Computed values

We ran r2SCAN on TiMoC$_2$ [P6$_3$/mmc] and found that its average volume per atom is 10.1 Å³/atom. When HfSn [P2$_1$3] is calculated with PBEsol, the average volume per atom is 21.9 Å³/atom. As measured, it has a volume of 21.88 Å³/atom (diffraction). We ran r2SCAN on Cr$_2$Ge [P$\bar{6}$2m] and found that its average volume per atom is 15.2 Å³/atom. When MoAu$_5$P$_4$ [P$\bar{1}$] is calculated with r2SCAN+rVV10, the average volume per atom is 17.4 Å³/atom. When Co$_4$Pt [I4/m] is calculated with r2SCAN, the average volume per atom is 11.9 Å³/atom. We ran r2SCAN+U on MgCd$_2$FeSn$_2$O$_8$ [C2] and found that its average volume per atom is 12.8 Å³/atom. When AgCu$_2$PO$_4$ [P$\bar{4}$2c] is calculated with r2SCAN+rVV10, the average volume per atom is 11.8 Å³/atom. We ran r2SCAN+rVV10 on Al$_2$SnO$_5$ [P2/m] and found that its average volume per atom is 10.9 Å³/atom. When Sc3Se5 [P2] (no spin) is calculated with r2SCAN+rVV10, the average volume per atom is 24.2 Å³/atom. We ran r2SCAN+rVV10 on Cu$_2$Ni$_4$Se$_5$ [P6$_3$/mmc] and found that its average volume per atom is 15.9 Å³/atom. When Cu$_4$SnTe$_4$ [P6$_3$mc] is calculated with r2SCAN+rVV10, the average volume per atom is 25.4 Å³/atom. We ran r2SCAN on PdSi$_6$ [Cmcm] and found that its average volume per atom is 19.2 Å³/atom.